Calculated properties

DFT-PBE gives ordered In0.5Ga0.5N in P3m1 (+3% strain along [11-20], no Poisson relaxation) (remark: doubtful: the gap is so narrow that the bands may be crossed or inverted) a calculated Eg (direct) of 0.049 eV. Experimentally, In0.5Ga0.5N (alloy, wurtzite, P63mc) has a band gap of 1.75 eV (film, 295 K, optical absorption).
HSE06@PBE gives AlGa2Sb3 in Imm2 (-3% strain along [100], no Poisson relaxation) (remark: doubtful: the k-mesh, or the interpolation on it, may be too coarse) a calculated Eg (direct) of 1.278 eV.
DFT-r2SCAN gives ordered YSc0.5In0.5N2 in P2/m (biaxial ε∥ = -0.8%, (001) plane) a calculated Eg (direct) of 1.174 eV.
DFT-PBEsol gives InGa4AlN6 in P3m1 a calculated Eg (direct) of 0.925 eV.
r²SCAN+SOC predicts that CuSbS2 in R-3m (on the lattice of CuSbSe2) has a calculated Eg (direct) of 0.825 eV. When unstrained CuSbS2 (orthorhombic chalcostibite, Pnma) is measured, the smallest direct gap is 1.41 eV (powder, UV-VIS-NIR diffuse reflectance).
HSE06@PBE predicts that In3AlP3As in Aem2 has a calculated Eg (direct) of 1.643 eV.
optB88-vdW gives cubic lead zirconium oxide in Pm-3m a calculated Eg (direct) of 2.501 eV.
HSE06@PBE gives Y2SSe2 in P-6m2 a calculated Eg (direct) of 2.650 eV.